scandium vanadate in P2/c
functional: DFT-r2SCAN
wavenumber of the lowest-lying optical phonon at the Brillouin zone centre (negative if imaginary): 58.30 cm^-1
mean high-frequency relative permittivity: 6.021
n_∞ (orientational average): 2.454

chalcopyrite zinc germanium nitride
functional: PBE0
calculated energy band gap: 3.7 eV
experiment: ZnGeN2 (beta-NaFeO2-type orthorhombic, Pna21): band gap 3.4 eV (powder, UV-vis diffuse reflectance)

SrCa4CdS6 in C2/m
functional: DFT-r2SCAN
wavenumber of the lowest-lying optical phonon at the Brillouin zone centre (negative if imaginary): 64.15 cm^-1

ruthenium aluminide in Pm
functional: DFT (LDA)
N(E) within ~0.2 eV of E_F: 0.619 states/eV per atom

CuGeF6 in P-1
functional: MS-B86bl
remark: doubtful: it includes the strain energy of another functional's geometry
formation enthalpy: -1.9 eV/atom

BaSr2Hf3O9 in P4/mmm
functional: MACE-MPA-0+D3(BJ) (machine-learned potential)
formation enthalpy: -3.6 eV/atom

Sc5Ga3N8 in Pmmm
functional: PET-OMAD-S (machine-learned potential)
wavenumber of the lowest-lying optical phonon at the Brillouin zone centre (negative if imaginary): 88.50 cm^-1

AlGeO3 in P-31m
functional: DFT-PBEsol
directionally averaged hole effective mass (harmonic mean): 0.648 m0
Voigt–Reuss–Hill shear modulus: 71.57 GPa
Young's modulus E in the Hill approximation: 182.9 GPa
stiffness matrix element C11: 312.4 GPa
stiffness matrix element C12: 86.53 GPa

ZnPbF6 in R-3, +3% uniaxial deformation along [1-100]
functional: SOGGA
remark: without LO-TO splitting
top zone-centre optical mode: 524 cm^-1

TaNi in P4/nmm, under biaxial strain of +1.5% in the (001) plane
functional: EAM (force field)
average volume per atom: 14 A^3/atom

NiCu2Zn in P4/mmm
functional: DFT-PBEsol
N(E) within ~0.2 eV of E_F: 0.275 states/eV per atom
mean Fermi speed: 6.646 10⁵ m/s
intraband plasma frequency ω_p (isotropic average): 5.877 eV
ab-plane unscreened plasma frequency: 6.498 eV
Drude ħω_p (c-axis component): 4.378 eV
direction-averaged resistivity scaling figure of merit (ρ_0λ): 11.32 10⁻¹⁶ Ω m²

Mg2CdZnS4 in Cm
functional: vdW-DF-C09
directionally averaged hole effective mass (harmonic mean): 0.678 m0